With optB88-vdW, we obtain for rhombohedral AsS$_{2}$SbSc$_{4}$ (R-3m) (1/1 superlattice) a calculated energy band gap of 0.00 eV.
When ZrTiO4 (alloy, Pbcn) is measured, the band gap is 3.65 eV (diffuse reflectance at room temperature). With HSE06, we obtain for tetragonal zirconium titanate (ZrTiO$_{4}$) (I-4m2) (1/1 superlattice) a calculated energy band gap of 3.80 eV.
Calculations on monoclinic GeHf$_{2}$O$_{8}$Si (P2/c) (2/2 superlattice) with TASK yield a calculated energy band gap of 6.83 eV.
With GGA-PBEsol, we obtain for tetragonal CuIrTi$_{2}$Zr$_{2}$ (P4/mmm) (1/1 superlattice) a calculated energy band gap of 0.00 eV.
When PSU (P4/nmm) is measured, the band gap is 0 eV (metallic, no gap). Calculations on tetragonal PSU (P4/nmm) with HSE12s yield a calculated energy band gap of 0.00 eV.
With r²SCAN, we obtain for monoclinic SSe$_{2}$TeZr$_{8}$ (Cm) (1/1 superlattice) a calculated energy band gap of 0.00 eV.
Calculations on hexagonal AsHInRb (P6$_{3}$mc) with LDA yield a calculated energy band gap of 0.51 eV.
Measurements on Pd (phase not stated) find a band gap of 0 eV (a metal, no gap). With HSE06, we obtain for hexagonal close-packed palladium a calculated energy band gap of 0.00 eV.
With optB88-vdW, we obtain for wolframite-type manganese tungstate (remark: not the ground state) a calculated energy band gap of 1.02 eV.
Calculations on CsKBa2Sb2 (P-6m2) (2 + 2 superlattice) with HSE06 yield a calculated energy band gap of 0.93 eV.
With HSE06, we obtain for hexagonal Ir$_{6}$NbW (P-6m2) (1/1 superlattice) a calculated energy band gap of 0.00 eV.
With LDA+SOC, we obtain for cubic Cr$_{2}$Ti (Fd-3m) a calculated energy band gap of 0.00 eV.
With HSE06, we obtain for cubic Fe$_{6}$GeSi (Pm-3) (1/1 superlattice) a calculated energy band gap of 0.00 eV.
With AM05, we obtain for V6GaIr (F4132) (2 + 2 superlattice) a calculated energy band gap of 0.00 eV.
With MS0, we obtain for orthorhombic AgIn (Pnma) a calculated energy band gap of 0.00 eV.
Calculations on orthorhombic Al$_{4}$BInP$_{2}$Sb$_{4}$ (Pmm2) (1/1 superlattice) with PBEsol+D3(BJ) yield a calculated energy band gap of 0.00 eV.
Calculations on orthorhombic AlB$_{2}$Cu$_{2}$ (Cmmm) with LDA yield a calculated energy band gap of 0.00 eV.
With GGA-PBEsol, we obtain for tetragonal CuFeNiPt (I-4m2) a calculated energy band gap of 0.00 eV.
With HSE06, we obtain for monoclinic CaMgPb$_{2}$Sr$_{2}$ (P2$_{1}$/c) (2/2 superlattice) (remark: doubtful: the k-mesh, or the interpolation on it, may be too coarse) a calculated energy band gap of 0.37 eV.
With HSEsol, we obtain for monoclinic Br$_{2}$Cl$_{2}$LiTl (Cm) (1/1 superlattice) a calculated energy band gap of 2.20 eV.
With GGA-PBEsol, we obtain for rhombohedral BaNi$_{6}$Sr (R-3m) (2/2 superlattice) a calculated energy band gap of 0.00 eV.
Calculations on monoclinic AsIn$_{2}$P (Cm) with LAK yield a calculated energy band gap of 0.78 eV.
With LDA, we obtain for SnZnTe2 (P63mc) a calculated energy band gap of 0.00 eV.
Calculations on HfZrTi2Se2Te6 (Pm) (1 + 1 superlattice) with r²SCAN+D3(BJ) yield a calculated energy band gap of 0.00 eV.
With PBEsol+DMFT, we obtain for L12 Ir$_{3}$V a calculated energy band gap of 0.00 eV.
With HSE06, we obtain for tetragonal AuBaMg$_{2}$Zn (I4mm) a calculated energy band gap of 0.00 eV.
With GGA-PBEsol, we obtain for SiGe3C (Imm2) a calculated energy band gap of 0.00 eV.
With N12-SX, we obtain for tetragonal CoIrNb$_{2}$Si$_{2}$ (P-4m2) (2/2 superlattice) a calculated energy band gap of 1.36 eV.
Calculations on BaSrGaNbO6 (F-43m) (1 + 1 superlattice) with HSE06 yield a calculated energy band gap of 4.95 eV.
Calculations on HfV2As (Cmcm) with PBEsol+DMFT yield a calculated energy band gap of 0.00 eV.
Calculations on tetragonal Ga$_{2}$La$_{2}$N$_{2}$PdPt (P-4m2) (1/1 superlattice) with SCAN yield a calculated energy band gap of 0.00 eV.
Calculations on tetragonal MoNi$_{3}$Pd$_{4}$ (P-4m2) with HSE06 yield a calculated energy band gap of 0.00 eV.